With DFT-PBEsol, we obtain for Ta substituting for W (site 1 of 2) in WSiC2 (P3m1) (1 in 8) a unit-cell parameter a of 3.093 Å, a c of 11.10 Å, a mean dopant-site bond length (CN = 4) of 2.104 Å and a volume change per atom of 0.629 %.
With DFT-PBE, we obtain for a fluorine atom occupying a sulfur lattice site (next to 6 Pb) in Pb<sub>2</sub>SnS<sub>2</sub>Te (No. 156) (1 in every 8 substituted) a unit-cell parameter a of 4.325 Å, a c of 10.56 Å, a mean dopant-site bond length (CN = 6) of 3.016 Å and a volume change per atom of -2.021 %.
With DFT-PBE, we obtain for ordered W<sub>0.5</sub>Mo<sub>0.5</sub>Al<sub>5</sub> (No. 149) a unit-cell parameter a of 4.916 Å and a c of 8.887 Å.
Calculations on an aluminum atom occupying a zinc lattice site (site 1 of 2) in 4H-ZnS (No. 186) (1 in every 16 substituted) with DFT-PBE yield a unit-cell parameter a of 3.869 Å, a c of 12.64 Å, a mean dopant-site bond length (CN = 4) of 2.317 Å and a volume change per atom of 1.435 %.
Calculations on Ta<sub>2</sub>TiVB<sub>4</sub> (No. 10) with DFT-PBEsol yield a unit-cell parameter a of 5.432 Å, a b-axis lattice constant of 3.169 Å, a c of 5.486 Å, a ρ of 9.408 g/cc, an average nearest-neighbor distance of 2.204 Å and a V–neighbour distance averaged over the 6 closest atoms of 2.178 Å.
With DFT-PBEsol, we obtain for InGa<sub>5</sub>P<sub>2</sub>As<sub>4</sub> (No. 156) a unit-cell parameter a of 3.981 Å and a c of 19.80 Å.
With DFT (LDA), we obtain for a bismuth atom occupying a germanium lattice site (site 2 of 4) in ordered Sn<sub>0.125</sub>Si<sub>0.375</sub>Ge<sub>0.5</sub> (No. 156) (1 in every 16 substituted) a unit-cell parameter a of 3.990 Å, a c of 13.25 Å, a mean dopant-site bond length (CN = 4) of 2.749 Å and a volume change per atom of 2.067 %.
Calculations on a chromium atom occupying a molybdenum lattice site (site 1 of 2) in MoN (No. 194) (1 in every 16 substituted) with DFT-PBE (remark: doubtful) yield a unit-cell parameter a of 2.849 Å, a c of 11.37 Å, a mean dopant-site bond length (CN = 6) of 2.112 Å and a volume change per atom of -1.149 %.
Calculations on Pb substituting for In (next to 2 As, 1 P and 1 Sb) in In8P3As2Sb3 (Pm) (12.5% Pb) with DFT-r2SCAN yield a unit-cell parameter a of 7.691 Å, a b-axis lattice constant of 8.857 Å, a c of 7.628 Å, a mean dopant-site bond length (CN = 4) of 2.861 Å and a volume change per atom of 2.517 %.
Calculations on TiSn<sub>4</sub>S<sub>10</sub> (No. 12) with PBE+D3(BJ) yield a unit-cell parameter a of 21.94 Å, a b-axis lattice constant of 3.610 Å, a c of 8.572 Å, a ρ of 4.304 g/cc, an average nearest-neighbor distance of 2.530 Å and an angle β between the conventional lattice vectors a and c of 106.6 degrees.
With DFT-PBEsol, we obtain for ZrCrN2 (P-6m2) a unit-cell parameter a of 2.999 Å, a c of 5.158 Å, a ρ of 7.079 g/cc, an average nearest-neighbor distance of 2.128 Å and a Cr–neighbour distance averaged over the 6 closest atoms of 2.096 Å.
With DFT-PBEsol, we obtain for a cadmium atom occupying a scandium lattice site (site 1 of 2) in LuSc<sub>3</sub>N<sub>4</sub> (No. 166) (1 in every 12 substituted) a unit-cell parameter a of 3.219 Å, a c of 31.46 Å, a mean dopant-site bond length (CN = 6) of 2.375 Å and a volume change per atom of 1.127 %.
Calculations on CrB-type YSi with DFT-PBE yield a unit-cell parameter a of 4.280 Å, a b-axis lattice constant of 10.56 Å, a c of 3.837 Å, a ρ of 4.481 g/cc, an average nearest-neighbor distance of 2.728 Å and a minimum interatomic distance of 2.503 Å. Experimentally, it has a = 4.26, b = 10.53, c = 3.83 Å (orthorhombic Cmcm, 300 K, powder XRD, on the paper's own axes) and a density of 4.53 g/cm³ (X-ray).
Calculations on a sheet of CrOCl with DFT-PBE yield a unit-cell parameter a of 3.209 Å, a b-axis lattice constant of 3.882 Å, an average nearest-neighbor distance of 2.106 Å, a distance between the outermost atomic planes of 5.099 Å and a Cr–neighbour distance averaged over the 4 closest atoms of 2.016 Å.
With PBE+D3(BJ), we obtain for a mercury atom occupying an indium lattice site in InGaSSe (No. 187) (1 in every 8 substituted) a unit-cell parameter a of 3.802 Å, a c of 15.99 Å, a mean dopant-site bond length (CN = 4) of 2.706 Å and a volume change per atom of -1.134 %.
With DFT-PBEsol, we obtain for P substituting for Si in 2H-SiC (P63mc) (under -0.75% of biaxial strain in the (0001) plane, 1 in 18) a unit-cell parameter a of 3.052 Å, a c of 5.040 Å, a mean dopant-site bond length (CN = 4) of 1.816 Å and a volume change per atom of -0.309 %.
With PBE+D3(BJ), we obtain for a carbon atom occupying a nitrogen lattice site in AlBNP (No. 187) (1 in every 12 substituted) a unit-cell parameter a of 3.173 Å, a c of 6.453 Å, a mean dopant-site bond length (CN = 3) of 1.927 Å and a volume change per atom of 0.073 %.
Calculations on ordered Sn<sub>1.5</sub>Ge<sub>1.5</sub>N<sub>4</sub> (No. 174) with DFT-PBEsol yield a unit-cell parameter a of 8.411 Å and a c of 3.243 Å.
Calculations on FeSi-type RuSi with DFT-PBE yield a unit-cell parameter a of 4.736 Å, a ρ of 8.076 g/cc, an average nearest-neighbor distance of 2.392 Å and a minimum interatomic distance of 2.392 Å. In experiments on RuSi (P213), a = 4.703 Å (FeSi type) and the density is 8.3 g/cm³ (cubic, T^4).
With PBE+D3(BJ), we obtain for a silver atom occupying a gold lattice site in AuSbTe<sub>2</sub> (No. 160) (1 in every 7 substituted) a unit-cell parameter a of 4.165 Å, a c of 21.25 Å, a mean dopant-site bond length (CN = 6) of 2.865 Å and a volume change per atom of 0.302 %.
With DFT-r2SCAN, we obtain for a germanium atom occupying a silicon lattice site in C40 VSi<sub>2</sub> (No. 180) (16.7% Ge-doped) a unit-cell parameter a of 4.575 Å, a c of 6.363 Å, a mean dopant-site bond length (CN = 10) of 2.595 Å and a volume change per atom of 2.487 %.
With rVV10, we obtain for CoCl2 (C2/m) a unit-cell parameter a of 6.217 Å, a b-axis lattice constant of 3.560 Å and a c of 6.022 Å.
Calculations on an arsenic atom occupying an oxygen lattice site in sinoite (Si<sub>2</sub>N<sub>2</sub>O) (1 in every 6 substituted) with DFT-PBE yield a unit-cell parameter a of 9.232 Å, a b-axis lattice constant of 5.540 Å, a c of 4.888 Å, a mean dopant-site bond length (CN = 2) of 2.293 Å and a volume change per atom of 2.659 %.
With rev-vdW-DF2, we obtain for a gallium atom occupying a germanium lattice site in GeSb<sub>2</sub>S<sub>4</sub> (No. 160) (1 in every 4 substituted) a unit-cell parameter a of 3.884 Å, a c of 37.95 Å, a mean dopant-site bond length (CN = 3) of 2.260 Å and a volume change per atom of 1.606 %.